With r2SCAN+D3(BJ), we obtain for Zr3S2Te2Se2 (P1) (P1 order with 53% unlike pairs) an energy relative to the P1 ordering with 67% unlike pairs of 1.112 meV atom⁻¹.
With TASK, we obtain for Cs2PdHgBr6 (I4/mmm) a 50th-percentile optical transition energy of 6.341 eV.
Calculations on AgCuTiF8 (P3m1, No. 156) (at p = 4 GPa) with MACE-MPA-0 (machine-learned potential) yield a mean atomic volume of 13 A^3/atom.
Calculations on CsGeSbCl6 (P312, No. 149) with PBEsol (remark: doubtful: the cell is unstable against strain in DFT) yield a bulk elastic modulus of 14 GPa.
Calculations on MnSO4 (Cmcm, No. 63) ((001)-plane biaxial strain: -1.2%) with PBEsol+U yield a maximum atom-resolved spin moment of 4.700 Bohr magnetons. Measurements on unstrained MnSO4 (Cmcm) find an ordered moment of 4.8 μB (for Mn, 4.2 K, neutron powder diffraction).
Calculations on InSO3H (P-1, No. 2) (same cell size and shape as InSeO3H) with HSE06 yield a strong-absorption edge at α = 10 × 10⁴ cm⁻¹ of 4.549 eV, a reflectance at 589 nm of 10.24 %, a refractive index at 589 nm of 1.941, a 589 nm extinction coefficient of 0.000, a refractive index at 193 nm of 2.236 and a 193 nm extinction coefficient of 0.553.
Calculations on InPtSi (P4/nmm, No. 129) (uniaxial strain ∥ [110]: +0.75%) with r²SCAN yield an a-axis length of 4.280 angstrom, a c-axis lattice parameter of 6.125 angstrom, a density ρ of 10.00 g cm⁻³, an average nearest-neighbor distance of 2.582 angstrom, a shortest bond length from Si to its first coordination sphere of 2.455 angstrom and a maximum first-shell bond length around silicon of 2.455 angstrom.
With SCAN, we obtain for IrTlS2 (P63/mmc, No. 194) an E_f of -0.4 eV per atom.
Calculations on PdFe5B2 (Immm) with HISS (remark: doubtful: it relaxed to a cell whose proportions differ from the given one's by over 8%) yield a computed energy gap of 0.0 eV.
With r²SCAN, we obtain for In2Au (Pnma, No. 62) ((010)-plane biaxial strain: +2%) a mean atomic volume of 23 A^3/atom. In the lab, unstrained In2Au (Fm-3m) shows a volume of 22.91 Å³/atom (diffraction).
Calculations on SrCuO6I (P-31c) with MN12-L (remark: doubtful: the average over energy may be far from the value at the Fermi level itself, and can even change the other way) yield a density of states within about 0.4 eV of the Fermi energy of 0.534 states/eV per atom.
With PBEsol, we obtain for PtCoW2 (Pmmm, No. 47) a density of states within about 0.2 eV of the Fermi energy of 0.751 states/eV per atom, an average vF of 3.220 10⁵ m/s, a spin polarization P close to the Fermi level of 17.29 %, a shear modulus (VRH average) of 133.0 GPa, a polycrystalline Young's modulus (Hill) of 349.4 GPa and a maximum atom-resolved spin moment of 0.278 Bohr magnetons.
With AM05, we obtain for HgPbSSe (Cm, No. 8) (remark: doubtful: the gap is so narrow that the bands may be crossed or inverted) a computed energy gap of 0.1 eV.
With r²SCAN, we obtain for Ca2Pt2In (C2/c) a mean atomic volume of 23 A^3/atom.
With LDA, we obtain for HgS (P63/mmc, No. 194) a computed energy gap of 0.0 eV. Experimentally, HgS (red HgS, P3121) has a band gap of 2.1 eV.
With HSEsol, we obtain for Ta4Ti4TeSe3 (I4mm, No. 107) (same cell size and shape as Hf4Ta4TeSe3) a computed energy gap of 0.0 eV.